DFT results

GaAlO3 [R3c], +1% biaxial strain in the (0001) plane | GGA-PBEsol | theoretical minimum direct band gap: 4.101 eV [lab value: GaAlO3 (alloy, R-3c): band gap = 6.45 eV (film, XPS energy-loss onset)]
LiRb₃O₂ [Pn3̄m, #224] | MACE-MPA-0 (machine-learned potential) | min. optical phonon freq. at Γ (imag. as negative): -221.3 cm⁻¹
titanium dioxide [P3₂21, #154] | rigid-ion Morse (force field) | min. optical phonon freq. at Γ (imag. as negative): 25.83 cm⁻¹
C14 Zn₂Ti, (0001)-plane biaxial strain: -3% | BLYP | mean atomic volume: 15 Å3/atom [lab value: unstrained Zn2Ti (P63/mmc): volume = 15.19 Å³/atom (diffraction)]
O3-RhNaO₂, (0001)-plane biaxial strain: -0.75% | HSE | theoretical minimum direct band gap: 3.359 eV [lab value: unstrained RhNaO2 (R-3m): band gap = 1.8 eV (298 K, UV-vis diffuse reflectance)]
α-tin selenide | rev-vdW-DF2 | VRH shear modulus G: 18.37 GPa | Hill Young's modulus EH: 45.67 GPa | VRH Poisson's ratio: 0.243 [lab value: shear modulus = 9.7 GPa (ultrasonic pulse echo), Young's modulus = 39 GPa (α), Poisson's ratio = 0.22 (α)]
sulfur [R3̄m, #166] | PBE+D3(BJ) | average DOS within approximately ±0.2 eV of the Fermi level: 0.441 states/eV per atom | Fermi-surface average of vF: 14.96 10⁵ m/s | relative total energy (P3221 phase taken as zero): 389.8 meV/atom
Hg₃Ca₂Ge [R3̄m, #166], uniaxial strain ∥ [112̄0]: +3%, transverse dimensions constant | GGA-PBE | average DOS within approximately ±0.2 eV of the Fermi level: 0.510 states/eV per atom | ΔE vs. the undeformed cell: 4.435 meV/atom | tension-positive uniaxial stress: 1.735 GPa
Zn₂SSe [P3m1, #156], (0001)-plane biaxial strain: -1% | SevenNet-0 (machine-learned potential) | mean atomic volume: 22 Å3/atom
CuLi₂N [P3m1, #156], under uniaxial strain of +1.5% in the [112̄0] direction | GGA-PBE | average DOS within approximately ±0.2 eV of the Fermi level: 0.084 states/eV per atom | ΔE vs. the undeformed cell: 0.674 meV/atom | tension-positive uniaxial stress: 1.293 GPa
silica [P3₁21, #152], P = 5 GPa | HSE06@PBE | theoretical minimum direct band gap: 8.121 eV [lab value: SiO2 (P42/mnm) at ambient pressure: optical gap = 8.75 eV (single crystal, 290 K, optical absorption threshold)]
Zr2PtNiGe2 [P-4m2], on the lattice of Ti2PtNiGe2 | GGA-PBE | average electron effective mass: 0.74 mₑ
NiCoMn₂Sb₂ [R3m, #160] | PW91 | largest local magnetic moment (spin contribution): 3.730 Bohr magnetons
Ti₂ZrPb₃O₉ [Pm, #6], (001)-plane biaxial strain: +3.6% | GGA-PBE | theoretical band-gap energy: 2.0 eV
In₆PAs₄Sb [P3m1, #156], under uniaxial strain of +1.2% in the [0001] direction | PET-OMat-S (machine-learned potential) | mean atomic volume: 30 Å3/atom
Pb2Hg3Te5 [I-4m2] | PET-MAD-S 1.6 (machine-learned potential) | enthalpy of formation: -0.2 eV atom⁻¹